Computed values

1. K2PtSb2 (space group Cmcm): PET-OMat-S (machine-learned potential) volume 34 Å³ per atom
2. In₄Ti₂Ca (space group I4/mmm, No. 139): HSE03 volume 22 Å³ per atom
3. Pb3S2Se (space group Immm): PET-OMat-S (machine-learned potential) volume 28 Å³ per atom
4. Ni₆Fe (space group R3̄, No. 148): r²SCAN volume 11 Å³ per atom
5. Co₃Fe₁₃ (space group P4/mmm, No. 123): HSE volume 12 Å³ per atom
6. Sc₄KCs₃Te₈ (space group Imm2, No. 44): r²SCAN volume 36 Å³ per atom
7. Mo₉Ta₃W₄ (space group Pm3̄m, No. 221): PET-OMat-S (machine-learned potential) volume 16 Å³ per atom
8. Zn₄P₂Sb₃As₃ (space group P1, No. 1): GGA-PBEsol volume 24 Å³ per atom
9. AgCo₄Ti₃ (space group C2/m, No. 12): PET-OMat-S (machine-learned potential) volume 13 Å³ per atom
10. Sc₂SbAsS₆ (space group Pm, No. 6): PET-MAD-S 1.6+D3(BJ) (machine-learned potential) volume 22 Å³ per atom
11. In₅NP₃As (space group Cm, No. 8): r2SCAN+D3(BJ) volume 24 Å³ per atom
12. Sc₆As₂S (space group C2/m, No. 12): r²SCAN volume 20 Å³ per atom
13. Rh₄Sc₄Y₅ (space group I4/m, No. 87): GGA-PBEsol volume 22 Å³ per atom
14. In₅Sb₃S₃ (space group Pmm2, No. 25): r²SCAN volume 33 Å³ per atom
15. In₆Ni (space group P4/mmm, No. 123): r²SCAN volume 23 Å³ per atom
16. Hf5Se8 (space group C2/m): r²SCAN volume 23 Å³ per atom
17. Ti₂HfS₆ (space group C2/m, No. 12): LDA volume 18 Å³ per atom
18. SnIn₂Ag₇ (space group Cm, No. 8): GGA-PBEsol volume 18 Å³ per atom
19. Fr2SnI4 (space group I4/mmm): GGA-PBEsol volume 52 Å³ per atom
20. ZrGeO₄ (space group P4/nbm, No. 125): HSE volume 10 Å³ per atom; vs experiment: ZrGeO4 (I41/a): volume 10.41 Å³/atom (diffraction)
21. Rb2Cd2OSe2 (space group C2/m): GGA-PBEsol volume 26 Å³ per atom
22. Ir2Pt2Ni (space group C2/m): SevenNet-l3i5 (machine-learned potential) volume 14 Å³ per atom
23. Cu2In2SiGeSe8 (space group C2): r²SCAN volume 25 Å³ per atom
24. BaSbO₃ (space group C2/m, No. 12): GGA-PBEsol volume 15 Å³ per atom